DFT results

Task: estimate the PBE+D3(BJ) result for In8SSe3 (P3m1, trigonal).
Answer: ΔE_f -0.3 eV atom⁻¹

Task: estimate the rev-vdW-DF2 result for Sn2ZrS5Se (P3m1).
Answer: mass per unit volume 4.488 g/cm³, average nearest-neighbor distance ⟨d_NN⟩ 2.603 Å, lattice constant a 3.704 Å, cell length c 17.69 Å and average nearest-neighbor distance at the 6-coordinate Zr site 2.577 Å

Q: What does PBE+U give for O9Pb3Ti2Zr (Pm, monoclinic) ((010) biaxial strain, ε_∥ = +1.6%, ε_⊥ = 0)?
A: The m_e* is 0.35 mₑ.

Q: What does r²SCAN give for Ag4AlSr5 (P4/mmm, tetragonal) (remark: doubtful: it includes the strain energy of another functional's geometry)?
A: The ΔE_f is -0.2 eV atom⁻¹.

Task: estimate the r²SCAN result for N2TaV (P-6, hexagonal) (remark: doubtful).
Answer: electronic density of states near the Fermi level (within about 0.4 eV) 0.274 states/eV per atom

Task: estimate the SevenNet-0 (machine-learned potential) result for Mo2N7W5 (P-6m2, hexagonal) (shear strain of +3% between the [0001] and [11-20] directions).
Answer: strain energy per atom 0.865 meV atom⁻¹ and shear stress τ 1.065 GPa

Q: What does HSE06@PBE give for AlAsInP (Pm, monoclinic) (uniaxial strain ∥ [010]: -1.5%)?
A: The theoretical direct band gap is 1.623 eV.

Q: What does PBE give for Hf3NbC2N2 (Cm) (-4.5% uniaxial strain along [001], other dimensions held)?
A: The average nearest-neighbor distance ⟨d_NN⟩ is 2.197 Å, the minimum distance from Nb to its nearest neighbors is 2.156 Å and the longest Nb bond length in the first coordination shell is 2.312 Å.

Task: estimate the PBEsol result for hcp Hf (P63/mmc) (remark: doubtful).
Answer: Fermi-surface average of v_F 3.526 10⁵ m/s

Task: estimate the PET-MAD-S 1.6+D3(BJ) (machine-learned potential) result for Sb2Te3 (R-3m, rhombohedral).
Answer: C44 21.26 GPa

Q: What does GFN1-xTB (tight binding) give for MoNb2S8W (P-6m2, hexagonal) (uniaxial strain ∥ [11-20]: -0.5%) (remark: doubtful: it relaxed to a cell whose proportions differ from the given one's by over 8%)?
A: The volume is 17 Å³ per atom.

Task: estimate the PBE result for TlInClBr (P4mm) (+1% uniaxial strain along [001]) (remark: doubtful).
Answer: m_e* 0.28 mₑ

Task: estimate the PBE+D3 result for AlAsBiIn (Pmm2, orthorhombic).
Answer: ΔE_f -0.1 eV atom⁻¹

Q: What does SevenNet-0 (machine-learned potential) give for ZrGeSi2O8 (C2)?
A: The bulk modulus is 8 GPa.

Task: estimate the LDA result for CN2Ti3 (P-3m1, trigonal) (under biaxial strain of +1% in the (11-20) plane) (remark: doubtful: the k-mesh, or the interpolation on it, may be too coarse).
Answer: electronic density of states near the Fermi level (within about 0.2 eV) 0.395 states/eV per atom

Q: What does PBE give for InSc2N3 (Immm)?
A: The bulk modulus is 184 GPa.

Q: What does PBEsol give for Fe2NiPt (Pmmm, orthorhombic) (under biaxial strain of +0.8% in the (010) plane)?
A: The net spin moment is 1.6 μB/atom.

Q: What does HSE06@PBE give for an atomically thin sheet of InSbSeTe2?
A: The theoretical direct band gap is 1.428 eV.

Q: What does PBE give for Ba2O6TaTi (P4/mmm, tetragonal)?
A: The C33 is 280.5 GPa and the C44 is 98.14 GPa.

Q: What does PBEsol give for GeN2OSi (Cm, monoclinic)?
A: The theoretical direct band gap is 3.445 eV.

Q: What does PBEsol give for Co2O4PdPt (C2/m, monoclinic) (under biaxial strain of +1.5% in the (100) plane)?
A: The volume is 10 Å³ per atom.

Task: estimate the EAM (force field) result for CuTi (P-6m2, hexagonal) (remark: doubtful: it relaxed to a cell whose proportions differ from the given one's by over 8%).
Answer: volume 15 Å³ per atom
Experimentally, CuTi (P4/mmm) has a volume of 14.08 Å³/atom (diffraction).

Q: What does PBE give for AgNb3 (Pm-3m, cubic) (fixed Zr3Ag cell)?
A: The electronic density of states near the Fermi level (within about 0.2 eV) is 1.670 states/eV per atom and the Fermi-surface average of v_F is 2.923 10⁵ m/s.

Task: estimate the PBEsol result for Hf4N7Ti3 (C2/m, monoclinic) (uniaxial strain ∥ [010]: -1%).
Answer: electronic density of states near the Fermi level (within about 0.4 eV) 0.361 states/eV per atom, strain energy per atom 1.411 meV atom⁻¹ and σ (uniaxial, tension positive) -4.332 GPa

Q: What does PBE give for Cl6Cs2LiSc (R-3m, rhombohedral) (remark: doubtful)?
A: The m_e* is 3.60 mₑ.

Q: What does MACE-MPA-0 (machine-learned potential) give for MgO3V (Cmcm, orthorhombic)?
A: The bulk modulus is 102 GPa.

Task: estimate the PBE result for Ge8S3Se5 (C2/m, monoclinic).
Answer: volume 22 Å³ per atom

Q: What does LDA give for Nb6Zn7 (R-3m, rhombohedral) (under biaxial strain of -1.5% in the (0001) plane) (remark: doubtful)?
A: The strain energy per atom is 7.648 meV atom⁻¹.

Task: estimate the PBEsol result for Br12PtRb4Sn (P-3m1, trigonal).
Answer: m_e* 0.48 mₑ

Task: estimate the r²SCAN result for Cu2S2Sr (I4/mmm, tetragonal) (remark: doubtful).
Answer: C13 50.07 GPa, C33 134.9 GPa, isotropic Poisson ratio (VRH) 0.336, polycrystalline longitudinal sound velocity 4.702 km/s, polycrystalline shear wave velocity 2.336 km/s and θ_D from elastic constants 298.9 K

Task: estimate the LDA result for NaAg3S2 (Fd-3m).
Answer: frequency of the lowest Γ-point optical mode (negative values denote imaginary frequencies) -27.30 cm^-1 and birefringence (n_e − n_o) 0.000

Task: estimate the HSE06@PBE result for h-BN (P63/mmc, hexagonal).
Answer: theoretical bandgap energy 4.8 eV
In the lab, it shows a band gap of 6.4 eV (hexagonal, approximate).